Simulation summary

Within r2SCAN+rVV10, C9H18N4O2 (space group P-1) is found to have a hole effective mass at 17° from the normal to the bc plane of 8.4 m_e and an effective hole mass along a direction 16 degrees from the crystallographic b axis of 27 m_e.
Within DFT-r2SCAN, Pd12Au3Bi (space group P4/mmm) is found to have a shortest Pd–Au bond length of 2.79 angstrom, a closest Pd–Pd contact distance of 2.79 angstrom and a shortest Pd–Bi bond length of 2.84 angstrom.
Y2Pt5B (space group Cm) was studied in DFT-r2SCAN, where its electronic density of states at the Fermi level N(EF) equals 0.21 per eV per atom.
Zr2Ni14Si3 (space group R-3m) was studied in DFT-r2SCAN, where its absorptive part of the interband relative permittivity at 3 eV equals 11 and its absorptive part of the interband relative permittivity at 5 eV equals 7.5.
Within DFT-r2SCAN, Ba6Ag5Zn (space group Cmmm) is found to have an absorptive part of the interband relative permittivity at 0.5 eV of 22, an absorptive part of the interband relative permittivity at 0.75 eV of 6.6, an absorptive part of the interband relative permittivity at 1 eV of 5.0, an absorptive part of the interband relative permittivity at 1.25 eV of 8.0, an absorptive part of the interband relative permittivity at 1.5 eV of 7.6 and an absorptive part of the interband relative permittivity at 2 eV of 5.0.
SrPtAgAl5 (space group Imm2) was studied in DFT-r2SCAN, where its σ_abs/V for a small spherical nanoparticle in water at λ = 400–700 nm equals 13 μm²/μm³ and its σ_abs/V for a small spherical nanoparticle in water at λ = 700–1350 nm equals 5.5 μm²/μm³.
Zr6CuP2 (space group P-62m) was studied in DFT-r2SCAN, where its mean Bader atomic volume of zirconium equals 17.2 Å3, its mean Bader atomic volume of copper equals 20.0 Å3 and its mean Bader atomic volume of phosphorus equals 23.7 Å3.
SrGaTeO5 (space group C2/c) was studied in DFT-r2SCAN, where its ωp equals 1.40 eV, its root mean square (RMS) electron velocity on the Fermi surface equals 3.64 ×10⁵ m/s, its ρ·λ equals 99.1 ×10⁻¹⁶ Ω m², its smallest principal plasma frequency equals 0.68 eV, its ωp,max equals 2.16 eV and its ρ × λ (best axis) equals 46.3 ×10⁻¹⁶ Ω m².
half-Heusler NbCoSb was studied in DFT-r2SCAN, where its σ_abs/V for a small spherical nanoparticle in water at λ = 400–700 nm equals 7.4 μm²/μm³ and its σ_abs/V for a small spherical nanoparticle in water at λ = 700–1350 nm equals 2.4 μm²/μm³.
Within DFT-r2SCAN, Y2PdZn4Ga3 (space group P-4m2) is found to have a shortest Zn–Ga bond length of 2.39 angstrom, a shortest Pd–Zn bond length of 2.52 angstrom and a shortest Y–Ga bond length of 3.14 angstrom.
La3Ge5 (space group P-62c) was studied in DFT-r2SCAN, where its La 5d PDOS at EF (states/eV/La atom) equals 0.35, its La 4f PDOS at EF (states/eV/La atom) equals 0.044, its Ge 4s PDOS at EF (states/eV/Ge atom) equals 0.018 and its Ge 4p PDOS at EF (states/eV/Ge atom) equals 0.12.
MgRu2B2 (space group P4/mbm) was studied in DFT-r2SCAN, where its formation energy equals -0.27 eV atom⁻¹.
Nb3V4Sn2 (space group P-3m1) was studied in DFT-r2SCAN, where its magnetic moment per atom equals 0.00 μB per atom.
Within DFT-r2SCAN, YFeB14 (space group Imma) is found to have an electronic density of states at the Fermi level N(EF) of 0.086 per eV per atom.
Mn5Ga2Si (space group I4/mmm) was studied in DFT-r2SCAN, where its G-modulus equals 85.1 GPa, its Young modulus equals 209 GPa, its Poisson's ratio equals 0.23, its mass per unit volume equals 7.17 g/cm³, its K equals 126 GPa and its universal anisotropy index A^U equals 0.57.
Within DFT-HSE06, C7H3KN2O6 (space group C2/c) is found to have a calculated Eg of 3.31 eV.
Ba3MnThS6 (space group R-3c) was studied in r2SCAN+rVV10, where its mean net atomic charge of Ba from Bader analysis equals 1.48 e, its mean net atomic charge of Mn from Bader analysis equals 1.24 e, its mean net atomic charge of Th from Bader analysis equals 2.30 e and its mean net atomic charge of S from Bader analysis equals -1.33 e.
Within DFT-r2SCAN, Pd5GeP (space group P4/mmm) is found to have a Pd 4d PDOS at EF (states/eV/Pd atom) of 0.29, a Ge 4s PDOS at EF (states/eV/Ge atom) of 0.053, a Ge 4p PDOS at EF (states/eV/Ge atom) of 0.66 and a P 3p PDOS at EF (states/eV/P atom) of 0.30.
CrAu7 (space group Fm-3m) was studied in DFT-r2SCAN, where its volume scaling exponent of the magnetic moment equals 0.16 and its K equals 146 GPa.
Within DFT-r2SCAN, Bi3Mg2Sb3O14 (space group R-3m) is found to have a hole effective mass in the ab plane of 4.1 m_e and a hole effective mass along c of 5.8 m_e.
Ag2Bi2S3Cl2 (space group P-1) was studied in r2SCAN shifted to the HSE06 gap + spin-orbit coupling, where its refractive index in the long-wavelength limit equals 2.69, its high-frequency dielectric constant equals 7.21, its index of refraction n for 589 nm light equals 3.01, its birefringence Δn at long wavelengths equals 0.218, its birefringence at a wavelength of 589 nm equals 0.350 and its direct absorption edge (α = 1 μm⁻¹) equals 2.34 eV.
Pt8GaSi2 (space group C2/m) was studied in DFT-r2SCAN, where its mean Bader atomic volume of platinum equals 19.4 Å3, its mean Bader atomic volume of gallium equals 9.4 Å3 and its mean Bader atomic volume of silicon equals 6.8 Å3.
Within r2SCAN+U shifted to the HSE06 gap, La3Fe2Cr2CmO12 (space group Pmm2) is found to have a refractive index for 589 nm light polarised parallel to the a-axis of 2.34, a refractive index n along [010] at λ = 589 nm of 2.29 and a n (E ∥ c, λ = 589 nm) of 2.30.
Lu3Ga5O12 (space group Ia-3d) was studied in r2SCAN + spin-orbit coupling, where its r2SCAN gap with SOC equals 4.00 eV. In the lab, Lu3Ga5O12 (Ia-3d) shows an optical gap of 5.53 eV (295 K, absorption onset).